Simulation summary

Crystal & Space group & System & experiment & Theory & Result \\
\hline
TiSnTe$_{4}$ & #156 & biaxially strained by +1.5% in the (0001) plane & - & r²SCAN+rVV10 & average DOS within approximately ±0.2 eV of the Fermi level 0.442 states/eV per atom; ΔE vs. the undeformed cell 2.974 meV/atom; mean biaxial stress (tension positive) 1.128 GPa \\
In5AlSb6 & P-4m2 & - & - & DFT (PBEsol) & average volume per atom 33.7 Å3/atom \\
CdI2-type tin(IV) selenide & - & +4.5% uniaxial strain parallel to [11$\bar{2}$0] & unstrained SnSe2 (P-3m1): smallest direct gap = 1.62 eV (optical measurement) & HSE06+D3(BJ) & calculated minimum direct band gap 1.449 eV; ΔE vs. the undeformed cell 14.66 meV/atom; tension-positive uniaxial stress 4.020 GPa \\
V$_{3}$MoW & #63 & - & - & DFT (PBEsol) & average DOS within approximately ±0.4 eV of the Fermi level 1.038 states/eV per atom; largest normal-mode wavenumber at the simulation cell's Brillouin-zone center 299.0 cm^-1; mixing energy relative to V$_{3}$W$_{2}$ and V$_{3}$Mo$_{2}$ in the I4/mmm structure 2.634 meV/atom \\